DFT results

## S1 Se3 Sn1 Ti1, neutral Se-site vacancy (VSe) (site 5 of 6) in a sheet, calculated in a cell of 36 atoms
r²SCAN results
remark: doubtful
E$_{vac}$ − E$_{F}$: 5.6 eV

## Sn4Ge11Si in P3m1, neutral Sn vacancy (site 2 of 4), 48-atom cell, from the pure elements
HSE results
remark: doubtful: it includes the strain energy of another functional's geometry
ΔE$_{f}$: 0.0 eV

## monoclinic C7 Ge1 Si1 Sn1 in Cm, monoclinic
GFN1-xTB (tight binding) results
effective mass of electrons: 0.78 m_e

## tetragonal Mo1 Ru2 Si1 in P4/mmm, tetragonal, (110) slab, slab thickness = 4.0 Å
HSE results
E$_{vac}$ − E$_{F}$: 4.7 eV

## orthorhombic magnesium tin nitride (MgSnN$_{2}$) in Pna2$_{1}$, orthorhombic, (100) slab, slab thickness = 5.9 Å
HISS results
calculated smallest valence-to-conduction band gap at the same k-point: 2.087 eV
experiment: bulk MgSnN2 (alloy, Fm-3m): band gap = 2.3 eV

## Ag2Zn3Ga2 in C2/m, (100) surface, 4.3 Å film
r²SCAN results
E$_{vac}$ − E$_{F}$: 4.3 eV

## orthorhombic triuranium octoxide (U$_{3}$O$_{8}$) in Cmmm, orthorhombic, (100) slab, slab thickness = 3.5 Å
PBEsol+U results
remark: doubtful: it includes the strain energy of another functional's geometry
specific surface energy: 0.6 J/m²

## orthorhombic Ba1 Zn2 in Imma, orthorhombic, (110) slab, slab thickness = 6.3 Å
AM05 results
remark: doubtful: it includes the strain energy of another functional's geometry
specific surface energy: 1.1 J/m²

## monoclinic C6 Ta2 V3 W1 in C2/m, monoclinic, neutral vanadium-site vacancy ($\mathrm{v_{V}}$) (site 1 of 2), supercell size: 24 atoms, reference: pure elements
mBEEF results
remark: doubtful: it includes the strain energy of another functional's geometry
ΔE$_{f}$: 4.1 eV

## orthorhombic Ge1 La1 N1 Ru2 in Cmcm, orthorhombic, (100) slab, slab thickness = 7.9 Å
HSEsol results
calculated electronic band gap: 0.0 eV

## orthorhombic Ga2 In3 P1 Sb4 in Imm2, orthorhombic, As at the Sb position (AsSb) (site 1 of 4), sublattice concentration 1/12
WC results
remark: doubtful: it includes the strain energy of another functional's geometry
energy of substitution: -0.2 eV

## orthorhombic Br3 Cl1 I2 Rb2 W1 in Fmm2, orthorhombic
optB88-vdW results
electronic DOS in a window of about ±0.4 eV centered on the Fermi energy: 0.819 states/eV per atom